Computed values

According to PBEsol, the (100) surface of AuCu5 (Cmmm) (7.3 Å film) has a surface energy per unit area of 1.72 J/m².
At the PET-MAD-S 1.6+D3(BJ) (machine-learned potential) level, In3GaAsPSb2 (Amm2) shows a modulus of rigidity (Hill average) of 25.05 GPa, a Young's modulus (Voigt–Reuss–Hill average) of 64.95 GPa, a highest phonon frequency at q = 0 for the cell used in the calculation of 286.2 cm^-1, an alloy formation enthalpy from the Amm2 parent compounds In3GaAs2Sb2 and In3GaP2Sb2 of 12.19 meV atom⁻¹, an isotropic Poisson ratio (VRH) of 0.296 and a Vickers hardness (empirical model) of 3.783 GPa.
At the r²SCAN level, ordered Sn0.5Ge0.5O2 (C2/m) shows a heat of formation of -1.72 eV/atom.
According to r²SCAN, Y2ZnAl (P4/mmm) has a volume per atom of 23.0 Å³/atom.
According to PBEsol, Sr substituting for La in Cs2LaLuS4 (P-3m1) (1 in 4) has an energy of substitution of 2.44 eV.
According to MS-PBEl, Ag2Cu3 (R-3m) has a near-Fermi-level density of states (DOS, window half-width ≈ 0.2 eV) of 0.289 states/eV per atom.
According to PBEsol, the (100) facet of SrRuIrGa2 (I-4m2) (12.7 Å film) has a near-Fermi-level density of states (DOS, window half-width ≈ 0.2 eV) of 0.674 states/eV per atom.
At the HSE12s level, a (100) thin film of RuCoNiAl (about 7 Å thick, with Pt for the outermost Al) shows a near-Fermi-level density of states (DOS, window half-width ≈ 0.2 eV) of 0.222 states/eV per atom, a spin polarization around the Fermi energy of -9.95 % and a maximum site-projected spin moment of 2.531 Bohr magnetons.
According to r²SCAN, the (100) facet of ScHfTi2Sb2 (I4mm) (5.9 Å film) has a work function φ of 3.83 eV.
According to HSE06+D3(BJ), a neutral vacant O site (Va_O) (site 1 of 4) in O2I (P21/c) (24-atom cell, O-rich) (remark: doubtful: it includes the strain energy of another functional's geometry) has a defect formation energy of 1.36 eV.
According to optB86b-vdW, NiCu2Al2 (Cm) (remark: doubtful: it includes the strain energy of another functional's geometry) has a heat of formation of -0.32 eV/atom.
At the PBEsol level, Cu substituting for Cr in L12 CrPt3 (Pm-3m) (1 in 8) shows a near-Fermi-level density of states (DOS, window half-width ≈ 0.4 eV) of 1.085 states/eV per atom, a spin polarization around the Fermi energy of 53.98 % and a maximum site-projected spin moment of 2.664 Bohr magnetons.
According to HSE06, Cu-site Ir (Ir_Cu) (site 2 of 2) in Cu2ZnGeTe4 (I-4) (1 in 8) (remark: doubtful: a missing or small moment may come from starting with too little spin, or none) has an energy of substitution of 2.04 eV.
At the r2SCAN+D3(BJ) level, a neutral vacant Si site (Va_Si) in ordered Ge0.75Si0.25C (P-6m2) (32-atom cell) shows a mean outward NN displacement Δr around the defect of 0.383 Å and a largest displacement magnitude among host-lattice atoms of 0.383 Å.
At the PBEsol level, HfV2MoO6 (R3) shows a maximum site-projected spin moment of 1.698 Bohr magnetons.
According to r²SCAN, Pb2CdSeTe2 (P3m1) (remark: doubtful) has an effective mass of electrons of 0.21 m_e.
According to HSE06, the (100) facet of NaZnAsO4 (I-4) (5.1 Å film) has a CBM depth below vacuum of 2.30 eV.
According to r²SCAN, Rh-site Co (Co_Rh) in Mg4IrRhSn2 (P-6m2) (1 in 4) has a near-Fermi-level density of states (DOS, window half-width ≈ 0.4 eV) of 0.403 states/eV per atom.
According to SevenNet-l3i5 (machine-learned potential), Sb4As2S3 (C2/m) (remark: doubtful: it relaxed to a cell whose proportions differ from the given one's by over 8%) has a Debye temperature from elastic wave velocities of 151.6 K.
At the r²SCAN level, the (10-11) surface of Ir3Zn2 (R-3m) (9.4 Å film) shows a near-Fermi-level density of states (DOS, window half-width ≈ 0.2 eV) of 0.824 states/eV per atom.
According to PBEsol, Si-site Ga (Ga_Si) in Zr2Ti2GeSi (P4mm) (1 in 4) has a near-Fermi-level density of states (DOS, window half-width ≈ 0.4 eV) of 0.866 states/eV per atom.
According to r²SCAN, KTlCl4 (I41/a) has a volume per atom of 30.6 Å³/atom. As measured, KTlCl4 (I41/a) has a volume of 30.33 Å³/atom (diffraction).
According to LDA, Ge has a volume per atom of 22.6 Å³/atom. In the lab, Ge (Fd-3m) shows a volume of 22.63 Å³/atom (diffraction).
According to r²SCAN, Ga2BiSbO8 (Cmmm) has an a-axis lattice constant of 6.463 Å, a lattice constant b of 6.634 Å, a lattice parameter c of 6.288 Å, a density ρ of 7.369 g/cm^3, a mean nearest-neighbor separation of 1.991 Å and a minimum nearest-neighbour distance of 1.971 Å.
According to r²SCAN, LiFeC2O6 (R-3) (remark: not the ground state) has an a-axis lattice constant of 4.629 Å and a lattice parameter c of 14.93 Å.
According to PBEsol, Al-site Ga (Ga_Al) (site 2 of 4) in ScHf3Al8 (Cm) (1 in 24) has a near-Fermi-level density of states (DOS, window half-width ≈ 0.4 eV) of 0.369 states/eV per atom.
At the LDA level, a neutral vacant Co site (Va_Co) in Rb3CoH6 (Fm-3m) (40-atom cell) shows a calculated width of the largest electronic gap close to E_F of 1.519 eV and a calculated HOMO-LUMO energy gap ΔE_HL of 0.000 eV.
According to r2SCAN-L, SrNi2In2 (C2/m) has a near-Fermi-level density of states (DOS, window half-width ≈ 0.2 eV) of 0.657 states/eV per atom.
At the LDA level, the (11-20) facet of Ta2WN3 (P-6m2) (8.7 Å film) shows a near-Fermi-level density of states (DOS, window half-width ≈ 0.2 eV) of 0.386 states/eV per atom.
At the HSE06 level, the (001) facet of CsGaBr4 (Pnma) (10.0 Å film) shows a calculated lowest direct band-gap energy E_dir of 4.895 eV.
According to PBEsol, MgFeO2 (P4/mmm) has a volume per atom of 9.5 Å³/atom.
According to MACE-MPA-0 (machine-learned potential), ZnInSn (F-43m) has a volume per atom of 25.3 Å³/atom.